Compound, Symmetry, System, Theory, Computed band gap [eV], expt.
ZrCl4, P2/c, at 3 GPa, hybrid DFT (HSE06), 4.43, -
Ca3PbSe4, Pmmm, -, HSE06@PBE, 2.33, -
ScYLu2O6, R32, under 12 GPa, DFT (r2SCAN), 3.34, -
Sn2SSe3, P-3m1, -, DFT (LDA), 0.38, -
2H-SiC, P63mc, started as wurtzite, LAK, 3.18, "band gap = 3.3 eV (2H, indirect)"
KHgAs, P63mc, -, DFT-PBE, 0.00, "KHgAs (P63/mmc): band gap = 0.14 eV (single crystal, thermal activation fit of resistivity)"
MgAl2, Fd-3m, +0.75% biaxial strain in the (001) plane, DFT-PBEsol, 0.00, -
CsLuTi2O6, Amm2, under 1.5 GPa, revTPSS, 2.07, -
Mo6AlGe, Pm-3, -, DFT (LDA), 0.00, -
NbPSe, Immm, +3% axial strain in the [010] direction, DFT-PBEsol, 0.00, -
Hf3ScN4, Pm-3m, -, AM05, 0.00, -
SnHfO4, P-421m, -, GW (G₀W₀@PBE), 3.80, -
SiGe, R-3m, -, rev-vdW-DF2, 0.00, "Si0.5Ge0.5 (alloy, amorphous): optical gap = 1.45 eV (film, hydrogenated a-Si,Ge:H, about 50 at.% Ge, glow discharge, Tauc plot)"
InGaTe2, I222, -4.5% biaxial strain in the (001) plane, DFT (r2SCAN), 0.24, -
CoNi2Si6, I4/mmm, "+1% biaxial strain in the (110) plane, other dimensions held", DFT (LDA), 0.00, -
In3GaO6, R3, "uniaxial [0001] strain of +2.4%, laterally clamped", vdW-DF-cx, 0.92, -